DFT results

SrCa7Mn7TiO24 [R3m] was studied in r²SCAN+U, where its volume equals 10.6 Å³ per atom.

NdSm3Cu2O8 [P4mm] was studied in DFT (r2SCAN), where its volume equals 13.2 Å³ per atom.

Within r²SCAN+rVV10, Cs3BAs2 [C2/c] is found to have a volume of 38.3 Å³ per atom.

RbCaCoH6 [F-43m] was studied in DFT (r2SCAN), where its volume equals 11.8 Å³ per atom.

Within r²SCAN+rVV10, BaAgCuBr5 [C2/c] is found to have a volume of 30.1 Å³ per atom.

K3Na2TlF9 [P-3m1] was studied in DFT (r2SCAN), where its volume equals 16.3 Å³ per atom.

Within DFT (r2SCAN), SrMgPt2Ge2 [P-3m1] is found to have a volume of 20.1 Å³ per atom.

NiTe5 [Cmmm] was studied in r²SCAN+rVV10, where its volume equals 29.4 Å³ per atom.

Ca11MgSb9 [Iba2] was studied in r²SCAN+rVV10, where its volume equals 29.3 Å³ per atom.

Within r²SCAN+rVV10, Cs3LiPa3Se8 [R-3m] is found to have a volume of 34.5 Å³ per atom.

Within DFT (r2SCAN), Al2CrS4 [P-1] is found to have a volume of 17.8 Å³ per atom.

Ta3V8Al [P3m1] was studied in DFT (r2SCAN), where its volume equals 14.7 Å³ per atom.

ordered SrMg2Sn0.5Ge1.5 [P-4m2] was studied in DFT (r2SCAN), where its volume equals 24.4 Å³ per atom.

Within DFT (r2SCAN), Ba6Ca [R-3m] is found to have a volume of 62.0 Å³ per atom.

CoPd4 [I4/mmm] was studied in DFT (r2SCAN), where its volume equals 14.2 Å³ per atom.

Within r²SCAN+rVV10, Ba2CuP2 [C2/m] is found to have a volume of 25.6 Å³ per atom.

Within DFT (r2SCAN), LaCoNiAs2 [P4/nmm] is found to have a volume of 16.9 Å³ per atom.

Within DFT (r2SCAN), Ag4InF8 [R-3m] is found to have a volume of 17.2 Å³ per atom.

Y5GeS4 [I4/m] was studied in DFT (r2SCAN), where its volume equals 22.1 Å³ per atom.

Cs2NaErCl6 [Fm-3m] was studied in r²SCAN+rVV10, where its volume equals 29.7 Å³ per atom.

BeSn2Br6 [C2/c] was studied in r²SCAN+rVV10, where its volume equals 30.7 Å³ per atom.

C7H8N2 [I-4] was studied in r²SCAN+rVV10, where its volume equals 8.9 Å³ per atom.

Within DFT (r2SCAN), SrLaRh2Ga4 [Amm2] is found to have a volume of 20.5 Å³ per atom.

Zr5InPb3 [P6_3/mcm] was studied in DFT (r2SCAN), where its volume equals 22.9 Å³ per atom.

Nd2ScCrO6 [P2_1/c] was studied in r²SCAN+U, where its volume equals 12.3 Å³ per atom.

BaNi2In [Pmma] was studied in DFT (r2SCAN), where its volume equals 22.0 Å³ per atom.

When C12H32O22Yb2 (P-1) is measured, the volume is 8.94 Å³/atom (100 K, diffraction). Within r²SCAN+rVV10, C12H32O22Yb2 [P-1] is found to have a volume of 8.4 Å³ per atom.

In experiments on LaSn3 (Pm-3m), the volume is 27.17 Å³/atom (diffraction). AuCu3-type lanthanum tristannide was studied in DFT (r2SCAN), where its volume equals 27.7 Å³ per atom.

Within r²SCAN+U, Na2CaNpCl8 [P2/m] is found to have a volume of 28.4 Å³ per atom.

Cs2PdCl2F4 [I4/mmm] was studied in DFT (r2SCAN), where its volume equals 22.7 Å³ per atom.

Within r²SCAN+rVV10, Sc2ZrSb3 [I4/mmm] is found to have a volume of 24.9 Å³ per atom.

Within r²SCAN+rVV10, C12H15NO8S [P2_1] is found to have a volume of 9.2 Å³ per atom.